Computed values

formula  space group  system  method  result  measured
B1 ZnO  -  sheared by +1.5% between the [110] and [001] axes  HSE06@PBE  calculated minimum direct energy gap 3.333 eV  unstrained ZnO (P63mc): band gap = 3.37 eV (powder, 10 K, photoluminescence)
Fe3Co3Mn2  Pmmm  on the lattice of Fe3Co3Pt2  optB88-vdW  net magnetic moment μ 2.21 μ_B/atom  -
MgZnO2  Cm  -0.75% uniaxial strain along [100]  LDA  electron effective mass 0.25 m0  -
LaAg  Pm-3m, cubic  -  PBEsol  DOS within ~0.2 eV of EF 1.066 states/eV per atom; average Fermi velocity 4.653 10⁵ m/s; orientationally averaged unscreened plasma frequency 5.244 eV; mean ρ0 × λ over crystal directions 10.09 10⁻¹⁶ Ω m²  -
TlGaBi2  P4/mmm  -1% biaxial strain in the (001) plane  PBEsol  mean in-plane normal stress in the tension-positive convention -0.668 GPa  -
CuPb3O4  Fmm2, orthorhombic  -  rev-vdW-DF2  D_calc 8.103 g/cm^3; mean nearest-neighbour distance 2.099 Å; a-axis length 7.924 Å; b-axis length 7.933 Å; unit cell dimension c 9.769 Å; average distance from the Pb site to its 4 nearest neighbors 2.347 Å  -
Ca2CdGe  Fmmm, orthorhombic  [001] axis strained by +2%, remaining dimensions unchanged  PET-OMat-S (machine-learned potential)  energy difference ΔE with respect to the unstrained lattice 2.077 meV per atom; axial stress under uniaxial loading (tensile positive) 1.224 GPa  -
ordered Mg0.2Cd0.8Te  Imm2, orthorhombic  -  PBE  electron effective mass 0.08 m0  -